Compound, Space group, System, Functional, Remark, Result, experimental value
PtNi3Si8, R-3m, -, LAK, -, density of electronic states g(E) within roughly 0.4 eV on either side of the Fermi level 0.264 states/eV per atom, -
Sc3SnB, No. 221, at a pressure of 6 GPa, B3PW91, -, calculated band gap 0.00 eV, -
NbMoAs4, No. 8, -, PET-MAD-S 1.6 (machine-learned potential), -, bulk modulus K 119 GPa, -
BaPbFeBiO6, F-43m, spins alternating (111) planes, PBEsol, -, magnetic moment 0.00 μB per atom, -
EuPbS2, No. 166, "-4.5% equibiaxial strain in (0001), other strain components zero", r²SCAN, -, magnetic moment 1.75 μB per atom, -
Y4AlGaN6, Cm, -, r²SCAN, -, average distance from the Y site to its 4 nearest neighbors 2.268 Å, -
Zr3GeO8, No. 121, -, PBE, -, a-axis lattice constant 5.043 Å; c lattice constant 10.57 Å; mass density 5.859 g cm⁻³; mean NN distance 1.959 Å; shortest O nearest-neighbour distance 1.797 Å; maximum first-shell bond length around oxygen 2.198 Å, "a = 5.005, c = 10.55 Å (neutron diffraction)"
atokite (Pd3Sn), -, +1% [111] uniaxial strain, rev-vdW-DF2, -, calculated band gap 0.00 eV, -
RbKHgO2, I4mm, -, PBE, -, static ε_r 7.7, -
alpha-Ga2O3, R-3c, "+1.6% biaxial strain in the (0001) plane, other dimensions held", GFN1-xTB (tight binding), -, ΔE vs. the undeformed cell 5.655 meV atom⁻¹; mean biaxial stress (tension positive) 5.258 GPa, -
In3AsSb2, Imm2, +2.25% biaxial strain in the (001) plane, PET-OMAD-S (machine-learned potential), without LO-TO splitting, highest-frequency Γ mode without LO–TO splitting 203 cm⁻¹, -
PrTl3, No. 221, -, PBE, not the ground state, calculated band gap 0.00 eV, -
ZrWC, P3m1, -, PBE, -, density of electronic states g(E) within roughly 0.2 eV on either side of the Fermi level 0.523 states/eV per atom; Fermi velocity averaged over the Fermi surface 2.054 10⁵ m/s, -
Na3P, Fm-3m, -, r²SCAN, without LO-TO splitting, highest-frequency Γ mode without LO–TO splitting 208 cm⁻¹, -
chalcopyrite ZnGeP2, No. 122, -, mBJ, -, hole eff. mass (directional harmonic avg.) 0.285 mₑ, hole mass = 0.5 m_e (chalcopyrite)
Cs2AgGaCl6, No. 164, "+2.4% [0001] uniaxial strain, lateral dimensions fixed", PBE+D3(BJ), -, calculated smallest direct gap 2.456 eV, -
LiRuGa2, No. 225, -, PBEsol, -, calculated band gap 0.00 eV, -
Ta3SiC4, P-43m, -, PBEsol, -, density of electronic states g(E) within roughly 0.2 eV on either side of the Fermi level 0.545 states/eV per atom; Voigt–Reuss–Hill shear modulus 69.23 GPa; Young's modulus (Voigt–Reuss–Hill average) 188.0 GPa; c11 290.2 GPa; c12 185.1 GPa; c44 83.23 GPa, -
ordered Sn0.5Si0.5O2, No. 65, ε_biax = +0.5% in the (010) plane, r²SCAN+rVV10, -, hole eff. mass (directional harmonic avg.) 1.349 mₑ; ΔE vs. the undeformed cell 1.095 meV atom⁻¹; mean biaxial stress (tension positive) 3.956 GPa, -
Sc2ZnO4, No. 160, -, MACE-MPA-0 (machine-learned potential), without LO-TO splitting, highest-frequency Γ mode without LO–TO splitting 608 cm⁻¹, -
FeB2, P6/mmm, -, PBEsol, -, atomic volume 7.1 A^3/atom, volume = 8.12 Å³/atom (diffraction)
Al3As2Sb, No. 156, -, vdW-DF-cx, without LO-TO splitting, highest-frequency Γ mode without LO–TO splitting 370 cm⁻¹, -
RuCoB2, No. 119, -, PET-OMat-S (machine-learned potential), -, bulk modulus K 268 GPa, -
IrCo3Si4, No. 6, -, r²SCAN, -, magnetic moment 0.16 μB per atom, -